PBE+rVV10L predicts that Cu3Sn (space group #194) has a V/N of 14 Å^3/atom. Experiment gives Cu3Sn (Cmcm) a volume of 14.27 Å³/atom (293 K, diffraction).